{"formula": "CrMn₃Te₄", "sg": "I4̄2m", "xc": "r²SCAN+rVV10", "volume [Å³ per atom]": 27.9}
{"formula": "HfLi₂Br₆", "sg": "P3̄1m", "xc": "r²SCAN+rVV10", "volume [Å³ per atom]": 26.5}
{"formula": "matlockite-type PbIF", "xc": "vdW-DF-cx", "volume [Å³ per atom]": 25.9, "experiment": "volume = 26.33 Å³/atom (293 K, diffraction)"}
{"formula": "In₄Ni₇Ti₄", "sg": "P4̄3m", "xc": "r2SCAN", "volume [Å³ per atom]": 14.7}
{"formula": "Cs2MnCl6", "sg": "Fm-3m", "xc": "PBE", "volume [Å³ per atom]": 32.3}
{"formula": "Cu2CrO4", "sg": "I41/amd", "xc": "PBE", "volume [Å³ per atom]": 13.8}
{"formula": "Au₂Sb₃", "sg": "R3̄m", "xc": "r²SCAN+rVV10", "volume [Å³ per atom]": 23.9}
{"formula": "Tl₂TeO₃", "sg": "P2₁/c", "xc": "r²SCAN+rVV10", "volume [Å³ per atom]": 19.5, "experiment": "Tl2TeO3 (Pban): volume = 20.07 Å³/atom (diffraction)"}
{"formula": "PdBa₂O₂F₂", "sg": "I4/mmm", "xc": "r2SCAN", "volume [Å³ per atom]": 17.3, "experiment": "volume = 17.19 Å³/atom (diffraction)"}
{"formula": "Li3CuMo2O8", "sg": "R-3m", "xc": "r2SCAN", "volume [Å³ per atom]": 10.8}
{"formula": "GdNa₃Cl₆", "sg": "R3̄", "xc": "r²SCAN+rVV10", "volume [Å³ per atom]": 26.2}
{"formula": "AuFeF₆", "sg": "P1̄", "xc": "r²SCAN+U", "volume [Å³ per atom]": 13.8}
{"formula": "wurtzite CoO", "sg": "P63mc", "xc": "r²SCAN+U", "volume [Å³ per atom]": 11.9, "experiment": "CoO (Fm-3m): volume = 9.68 Å³/atom (diffraction)"}
{"formula": "TcUNa₂O₆", "sg": "P2₁/c", "xc": "r2SCAN", "volume [Å³ per atom]": 12.5}
{"formula": "Al₃AuGd", "sg": "I4mm", "xc": "r2SCAN", "volume [Å³ per atom]": 19.6}
{"formula": "UBiBa₂O₆", "sg": "R3̄", "xc": "r2SCAN", "volume [Å³ per atom]": 17.2}
{"formula": "AlCuP₂Se₆", "sg": "P1", "xc": "r²SCAN+rVV10", "volume [Å³ per atom]": 23.2}
{"formula": "HgCs₂I₄", "sg": "P2₁/m", "xc": "PBE", "volume [Å³ per atom]": 54.1, "experiment": "HgCs2I4 (P21): volume = 50.80 Å³/atom (diffraction)"}
{"formula": "Ga2HfTe4", "sg": "R-3m", "xc": "r2SCAN", "volume [Å³ per atom]": 32.6}
{"formula": "In₂CoCa", "sg": "Cmcm", "xc": "r2SCAN", "volume [Å³ per atom]": 22.2}
{"formula": "PtHfSb", "sg": "F4̄3m", "xc": "r2SCAN", "volume [Å³ per atom]": 21.8}
{"formula": "PbBa₃S", "sg": "R3̄c", "xc": "PBE", "volume [Å³ per atom]": 42.9}
{"formula": "ZnLi₂O₂", "sg": "I4̄", "xc": "HSE06", "volume [Å³ per atom]": 9.7}
{"formula": "VScB₄", "sg": "P6/mmm", "xc": "r2SCAN", "volume [Å³ per atom]": 8.8}
{"formula": "RbSbOF4", "sg": "P-1", "xc": "r2SCAN", "volume [Å³ per atom]": 16.3}
{"formula": "IrAuF₈", "sg": "P2₁", "xc": "PBE", "volume [Å³ per atom]": 19.9}
{"formula": "SrIrZn2", "sg": "R-3m", "xc": "r2SCAN", "volume [Å³ per atom]": 19.6}
{"formula": "CaSn2", "sg": "Cmcm", "xc": "r2SCAN", "volume [Å³ per atom]": 27.7}
{"formula": "AlNa₃As₂", "sg": "Ibam", "xc": "vdW-DF3-opt2", "volume [Å³ per atom]": 23.9}
{"formula": "KSrSb", "sg": "Pnma", "xc": "r²SCANh", "volume [Å³ per atom]": 40.0}
{"formula": "Ir₃LuB₂", "sg": "P6/mmm", "case": "ISPIN = 1", "xc": "r2SCAN", "volume [Å³ per atom]": 13.2}
{"formula": "BaSi₃P₂S₄", "sg": "C2", "xc": "r²SCAN+rVV10", "volume [Å³ per atom]": 22.7}